Calculated properties

* Pt₂SnY [#194]: r²SCAN+rVV10 bulk modulus K 147 GPa
* I₄K₁₀O₃ [#139]: DFT-r2SCAN enthalpy of formation -1.46 eV atom⁻¹
* chalcopyrite lithium gallium telluride [#122], (110) facet: r²SCAN+rVV10 (remark: about 0.4 eV less on a face of like energy) semi-local DFT electron affinity (EA) 3.64 eV, ionization potential (semilocal DFT) 5.67 eV
* orthorhombic CaTiO3 [Pnma], (120) surface: r²SCAN+U+rVV10 γ_surf 1.53 J/m²
* LaMn₂Si₂ [#139]: DFT-r2SCAN atomic volume 18.5 Å³/atom [observed: volume 17.96 Å³/atom (diffraction)]
* BiSeS5 [P1]: r²SCAN+rVV10 enthalpy of formation -0.02 eV atom⁻¹
* CaMgPd [#62], (101) facet: DFT-r2SCAN γ_surf 0.81 J/m²
* rhombohedral aluminum carbide [#166]: DFT-r2SCAN theoretical density 2.98 g/cm³, E_compound − E_competing phases -220 meV/atom, cohesive energy (E_coh) 5.54 eV atom⁻¹ [observed: density 2.99 g/cm³ (specific gravity)]